Calculated properties

Compound; Symmetry; Case; Functional; Remark; Highest zone-center phonon frequency [cm-1]; experiment
LaRhAl4Si2; P4/mmm; -; PET-OMAD-S (machine-learned potential); without LO-TO splitting; 455; -
CoPt₂Al₄; R3̄m; -; DFT-PBEsol; without LO-TO splitting; 347; -
Nb₂Se; P4/nmm; -; rev-vdW-DF2; without LO-TO splitting; 256; -
Na₂AgAsSe₄; I4̄; -; BEEF-vdW; without LO-TO splitting; 262; -
MoRu5; P-62m; -; DFT-HSE06; without LO-TO splitting; 244; -
MgTiGa₂; P4/mmm; -0.8% uniaxial strain parallel to [001]; PET-OMAD-S (machine-learned potential); without LO-TO splitting; 313; -
In₄Al₄P₃As₅; Cm; -; DFT-PBEsol; without LO-TO splitting; 403; -
Li₂ZnGeTe₄; I4̄; -; DFT-r2SCAN; without LO-TO splitting; 332; -
rock-salt SrO; Fm-3m; -1.6% biaxial strain in the (001) plane; r²SCAN+D3(BJ)-ATM; without LO-TO splitting; 253; unstrained SrO (Fm-3m): highest zone-centre phonon 224 cm⁻¹
FeCu₄S₄; I4̄2m; -; DFT-r2SCAN; without LO-TO splitting; 371; -
MgZn₇O₈; P3m1; -; DFT-PBEsol; without LO-TO splitting; 544; -
Al₂NP; P3m1; -0.5% isotropic strain within the (0001) plane; DFT-PBEsol; without LO-TO splitting; 719; -
Ir₂ZnAl; P4/mmm; -; PET-OMat-S (machine-learned potential); without LO-TO splitting; 347; -
MnNiIrPt; Pmmm; lattice fixed to that of VNiIrPt; DFT-PBEsol; without LO-TO splitting; 246; -
Al₄N₃As; P3m1; at p = 3 GPa; PET-OMAD-S (machine-learned potential); without LO-TO splitting; 789; -
Ta₃Tl; P4/mmm; at p = 4.5 GPa; PET-OMat-S (machine-learned potential); without LO-TO splitting; 187; -
stannite Ag₂ZnSnS₄; -; -; BEEF-vdW; without LO-TO splitting; 314; -
ZnCrF₆; R3̄; +2.4% uniaxial strain parallel to [0001]; DFT-HSE06; without LO-TO splitting; 664; -
CuAg; Fd3̄m; -; EAM (force field); without LO-TO splitting; 232; -
CdBe₄S₂Se₃; Imm2; -1.5% uniaxial strain parallel to [010]; DFT-PBEsol; without LO-TO splitting; 605; -
stannite Cu2ZnSiTe4; I-42m; +1.5% uniaxial strain along [110]; PET-OMAD-S (machine-learned potential); without LO-TO splitting; 339; -
ZrMoW2N2; Amm2; -; DFT-PBEsol; without LO-TO splitting; 734; -
In₂GaAlP₄; Cm; -; DFT-r2SCAN; without LO-TO splitting; 425; -
SrRuZnH₆; R3m; lattice fixed to that of SrRuCdH₆; DFT-HSE06; without LO-TO splitting; 1906; -